DFT results

Crystal	Symmetry	System	Method	Volume [Å³/atom]	experimental value
YTiBr2Cl4	#1	-	DFT (LDA)	24.7	-
PbMgSnSe3	Imm2	-	MACE-MPA-0 (machine-learned potential)	26.6	-
Sr2MnO2Cl2	#139	-	DFT-HSE06	18.8	-
Ga2Al2N3As	#35	-	DFT-PBEsol	13.4	-
TaIr2Cu	Immm	-	DFT-PBEsol	14.3	-
MnNi7	Fm-3m	-	SevenNet-l3i5 (machine-learned potential)	11.0	-
KF	Fm-3m	-	PET-OMAD-S (machine-learned potential)	18.7	volume 19.11 Å³/atom (diffraction)
quartz (SiO2)	#154	-	DFT-PBEsol	12.9	volume 12.56 Å³/atom (diffraction)
AgHg2InTe2Se2	Fmm2	-	PET-MAD-S 1.6 (machine-learned potential)	31.7	-
Na2Cu2ZrSe4	#12	-	DFT-PBEsol	20.3	-
V3Fe	Pm-3n	-	DFT-PBEsol	12.1	-
CaAgCl3	#162	-	DFT-PBEsol	25.6	-
scheelite-type PbWO4	I41/a	started as I41/a	DFT-r2SCAN	15.1	volume 14.89 Å³/atom (diffraction)
PtSi2	#64	-	DFT-HSE06	15.3	-
ZnZr2Ti	P4/mmm	-	DFT-r2SCAN	19.5	-
VTa4HfC6	#164	-	DFT-r2SCAN	11.0	-
BeZnTe2	R3m	+3% biaxial strain in the (0001) plane	DFT-r2SCAN	26.8	-
Pb2HgSn2S5	R-3m	-	DFT (LDA)	23.0	-
Ti3ZnGa3Ge2	#189	-	DFT-r2SCAN	15.5	-
Rb2AuCuSe2	#12	+1% uniaxial strain along [100]	DFT-r2SCAN	34.5	-
CdO	Fm-3m	+1.2% biaxial strain in the (001) plane	DFT-PBEsol	13.2	unstrained CdO (Fm-3m): volume 12.94 Å³/atom (diffraction)
Cs2LiBiBr6	#225	-	SCAN	34.7	-
NaLuS2	#166	+1.5% biaxial strain in the (0001) plane	DFT-PBEsol	21.5	unstrained NaLuS2 (R-3m): volume 21.49 Å³/atom (293 K, diffraction)
Ti2Nb	Cmcm	-	DFT-HSE06	17.5	-
FeRu2Al	R-3m	-	DFT-HSE06	13.1	-
Cs2PbZn2S4	C2/m	-	PET-OMAD-S (machine-learned potential)	26.7	-
Na2ZnSiSe4	#82	-	DFT-PBEsol	25.1	-
LaScAl2	#123	-	PET-OMat-S (machine-learned potential)	23.2	-
NiGa2O4	#164	-	r2SCAN+rVV10	10.8	-
Lu2Sc2InN5	#160	-	DFT-r2SCAN	12.4	-
BaSnV2O8	P-3m1	-	r2SCAN+rVV10	16.1	-
BaSiN2	#122	+2.4% biaxial strain in the (110) plane	DFT-r2SCAN	14.7	unstrained BaSiN2 (Cmce): volume 15.09 Å³/atom (150 K, diffraction)